First-principles data

[GFN1-xTB (tight binding)] fluorite-type RuO₂, at 3 gigapascals: V/N = 9.9 A^3/atom; vs experiment: RuO2 (P42/mnm) at ambient pressure: volume 10.45 Å³/atom (diffraction)
[PBE] hexagonal WC [P-6m2], at 8 GPa: ρλ along the c-axis = 28.81 10⁻¹⁶ Ω m²
[GFN1-xTB (tight binding)] TiO2(B) [C2/m], -0.8% biaxial strain in the (001) plane: strain energy = 1.303 meV/atom, mean in-plane stress σ∥ (positive = tensile) = -2.498 GPa
[SevenNet-0 (machine-learned potential)] In4Ga2PAs5 [C2]: incompressibility = 48 GPa